DFT results

WNi2Ir (Pmmn) / r2SCAN meta-GGA / energy of formation -0.15 eV/atom
CaY2C (P-3m1), no spin / r2SCAN meta-GGA / shear modulus 21 GPa / Young's modulus 55 GPa
TmNi3Be2 (P6/mmm) / DFT (PBE) / bulk modulus 141 GPa
AgRuF7 (Cm) / r2SCAN meta-GGA / energy of formation -1.71 eV/atom
Ni2ZnAl2(11-20) (P-3m1), spin-paired calculation / r2SCAN meta-GGA / work function 4.66 eV
Rb2LiFeF6 (P-3m1) / r2SCAN+U / volume 15.3 Å³/atom; vs measured: Rb2LiFeF6 (R-3m): volume 14.37 Å³/atom (diffraction)
PtBe2 (I4/mmm) / DFT (PBE) / net moment 0.00 μB/atom
K2AuSb (Cmcm) / r2SCAN meta-GGA / density 4.83 g/cm³ / energy above competing phases -43 meV/atom
Li2CaAmH6 (Fm-3m) / r2SCAN meta-GGA / shear modulus 54.8 GPa / Young's modulus 122 GPa
RbAg2VS4 (P2) / r2SCAN+rVV10 / density 3.67 g/cm³ / energy above competing phases 20 meV/atom / cohesive energy 3.83 eV/atom
YPt2Al3 (P6/mmm) / DFT (PBE) / energy of formation -1.00 eV/atom
SnReF8 (P4/mmm) / HSE06 hybrid DFT / volume 13.4 Å³/atom
CaGa2O4 (Pmmn) / r2SCAN+rVV10 / volume 11.6 Å³/atom; vs measured: CaGa2O4 (P21/c): volume 13.29 Å³/atom (diffraction)
TaMoC (Pna21), no spin / r2SCAN meta-GGA / density 12.25 g/cm³ / cohesive energy 7.48 eV/atom / states at Fermi level 0.46 per eV per atom
TlCuF6 (P-1) / r2SCAN meta-GGA / volume 12.7 Å³/atom
NaYbLuF6 (P3) / r2SCAN meta-GGA / density 7.41 g/cm³ / energy above competing phases -6 meV/atom / cohesive energy 5.39 eV/atom
KBaTaS4 (I-4) / r2SCAN meta-GGA / net moment 0.00 μB/atom
K4Ra2SnAs4 (P61) / r2SCAN+rVV10 / net moment 0.00 μB/atom
Cs2KTlF6 (Fm-3m) / HSE06 hybrid DFT / calculated least direct gap 6.07 eV
LiGeTaO5 (Cc) / r2SCAN with spin-orbit coupling / spin splitting at the valence edge in r2SCAN 0.000 meV / Rashba coefficient of the valence edge in r2SCAN 0.01 eV Å / spin splitting at the conduction edge in r2SCAN 3 meV / Rashba coefficient of the conduction edge in r2SCAN 0.10 eV Å / share of the conduction edge's spins on one axis in r2SCAN 73 %
Cs2CoH7 (P-42m) / r2SCAN meta-GGA / energy of formation -0.16 eV/atom
KInTe2 (I4/mcm) / r2SCAN+rVV10 / energy of formation -0.88 eV/atom
TlIn(SeO4)2 (P321) / r2SCAN meta-GGA / density 5.14 g/cm³ / energy above competing phases 5 meV/atom / cohesive energy 3.68 eV/atom
Li4HgS3 (P4/mmm) / r2SCAN meta-GGA / energy of formation -1.16 eV/atom